Computed values

Calculations on alpha-cobalt(II) iodide (P3̄m1, No. 164) with r2SCAN+rVV10 (remark: in its own antiferromagnetic order) yield a magnetic moment of 0.00 μB per atom.
Calculations on chalcopyrite copper iron sulfide with BLYP (remark: in its own antiferromagnetic order) yield a magnetic moment of 0.00 μB per atom.
With RPBE, we obtain for gadolinium vanadate (GdVO₄) (I4₁/amd, No. 141) (remark: in its own antiferromagnetic order) a magnetic moment of 0.00 μB per atom.
Calculations on beta-sodium ferrite with B3LYP (remark: in its own antiferromagnetic order) yield a magnetic moment of 0.00 μB per atom. Measurements on NaFeO2 (R-3m) find a saturation moment per atom of 1.25 μB (in a saturating field, pulsed-field magnetization to 25 T).
With HSE06+D3, we obtain for hübnerite (manganese tungstate) (remark: D3 may have made this false; in its own antiferromagnetic order) a magnetic moment of 0.00 μB per atom.
With BEEF-vdW, we obtain for Eu3In2P4 (Pnnm) a magnetic moment of 2.33 μB per atom.
Calculations on La₃Ni (Pnma, No. 62) with r2SCAN+D4 yield a magnetic moment of 0.00 μB per atom.
With r2SCAN+D3, we obtain for A15 Nb₃Ir a magnetic moment of 0.00 μB per atom.
With revTPSS, we obtain for CdI2-type manganese(II) iodide (remark: it relaxed far from the starting structure; in its own antiferromagnetic order) a magnetic moment of 0.00 μB per atom.
Calculations on hauerite (manganese disulfide) with DFT (PBEsol) yield a magnetic moment of 0.33 μB per atom.
Calculations on Lu (P63/mmc) with r2SCAN+D4 yield a magnetic moment of 0.58 μB per atom.
With r2SCAN+U, we obtain for perovskite YTiO₃ a magnetic moment of 0.20 μB per atom. When it is measured, the saturation moment per atom is 0.16 μB (orthorhombic GdFeO3-type perovskite, single crystal, magnetometry).
Calculations on CsGdZnTe₃ (Cmcm, No. 63) with hybrid DFT (HSE06) (remark: in its own antiferromagnetic order) yield a magnetic moment of 0.00 μB per atom.
With DFT (r2SCAN), we obtain for YbAgGe (P6̄2m, No. 189) a magnetic moment of 0.14 μB per atom.
With revTPSS, we obtain for AuBe5-type ZrNi₅ (F4̄3m, No. 216) a magnetic moment of 0.10 μB per atom.
With vdW-DF2, we obtain for CrCl2 (Pnnm) (remark: in its own antiferromagnetic order) a magnetic moment of 0.00 μB per atom.
With PBE+D3, we obtain for MnBr2 (P-3m1) (remark: D3 may have made this false; in its own antiferromagnetic order) a magnetic moment of 0.00 μB per atom.
With HSE06+D3, we obtain for corundum-type V2O3 (R-3c) (remark: in its own antiferromagnetic order) a magnetic moment of 0.00 μB per atom.
Calculations on perovskite gadolinium manganite with DFT (PBE) (remark: in its own antiferromagnetic order) yield a magnetic moment of 0.00 μB per atom.
Calculations on LuFe2O4 (R-3m) with DFT-LDA (remark: in its own antiferromagnetic order) yield a magnetic moment of 0.00 μB per atom. In experiments on it, the net moment is 0.414 μB/atom (a saturated moment, from the magnetisation).
Calculations on copper oxysulfate (Cu₂O(SO₄)) (C2/m, No. 12) with vdW-DF-cx (remark: in its own antiferromagnetic order) yield a magnetic moment of 0.00 μB per atom. In experiments on CuS0.5O2.5 (alloy, C2/m), the saturation moment per atom is 0.0575 μB (along b, 1.5 K, neutron diffraction).
With r2SCAN+U, we obtain for chalcocyanite (copper sulfate) (remark: in its own antiferromagnetic order) a magnetic moment of 0.00 μB per atom.
With revPBE+D3, we obtain for inverse spinel NiFe2O4 (Imma) (remark: D3 may have made this false) a magnetic moment of 0.28 μB per atom. When NiFe2O4 (inverse spinel, Fd-3m) is measured, the saturation moment per atom is 0.329 μB (extrapolated to 0 K).
Calculations on tetragonal TiRh with LAK (remark: in its own antiferromagnetic order) yield a magnetic moment of 0.00 μB per atom.